formula & space group & case & theory & remark & result & measured \\
\hline
ordered AlSb₀.₂₅As₀.₇₅ & No. 215 & - & BLYP & without LO-TO splitting & highest phonon wavenumber at q = 0 (without LO–TO splitting) 368 1/cm & - \\
omeiite (OsAs₂) & - & - & DFT-PBE & - & calculated lowest direct bandgap 0.954 eV & - \\
Li2RhGa & F-43m & +1.5% biaxial strain in the (001) plane & DFT-PBEsol & - & V/N 13.1 A^3/atom & unstrained Li2RhGa (F-43m): volume 13.72 Å³/atom (diffraction) \\
zinc selenate & - & sheet & DFT-PBEsol & - & mean nearest-neighbour distance 1.778 Å; vertical distance between the top and bottom atoms 4.223 Å; lattice constant a 4.648 Å; b lattice parameter 4.848 Å; mean distance d_avg of the 4 nearest atoms from the Se site 1.769 Å & - \\
ordered PbHf₀.₅Ti₀.₅O₃ & No. 123 & at 5 GPa & DFT-PBEsol & - & volumetric strain -2.542 % & - \\
ordered Mg₀.₅Hg₁.₅PbS₃ & No. 123 & - & DFT-PBE & doubtful & DOS within ~0.4 eV of EF 0.240 states/eV per atom & - \\
Ga2AlN3 & R3 & - & DFT-PBE & - & wavenumber of the lowest-lying optical phonon at the Brillouin zone centre (negative if imaginary) 152.9 1/cm; relative permittivity εr (electronic contribution, averaged over directions) 5.434 & - \\
Pb₂Rh₂O₅ & No. 123 & - & DFT-PBE & - & DOS within ~0.2 eV of EF 0.796 states/eV per atom; spin polarization near EF -26.39 %; maximum local spin moment 0.758 Bohr magnetons & - \\
MoSeTe & No. 186 & - & PBE+D3(BJ) & - & second-order elastic constant C33 72.05 GPa; second-order elastic constant C44 26.97 GPa; Poisson's ratio from the Hill-averaged bulk and shear moduli 0.192; hole conductivity effective mass (directional harmonic mean) 1.083 m_e & - \\
AlB2-type yttrium diboride & - & - & DFT-PBEsol & - & second-order elastic constant C13 88.38 GPa; second-order elastic constant C33 346.9 GPa; second-order elastic constant C44 171.8 GPa; Poisson's ratio from the Hill-averaged bulk and shear moduli 0.147; polycrystalline longitudinal sound velocity 8.630 km/s; polycrystalline transverse sound velocity 5.550 km/s & - \\
Zn₂MgWO₆ & No. 87 & - & PET-MAD-S 1.6 (machine-learned potential) & - & wavenumber of the lowest-lying optical phonon at the Brillouin zone centre (negative if imaginary) -289.0 1/cm & - \\
TaWAl₆ & No. 123 & - & EAM (force field) & - & wavenumber of the lowest-lying optical phonon at the Brillouin zone centre (negative if imaginary) 44.75 1/cm & - \\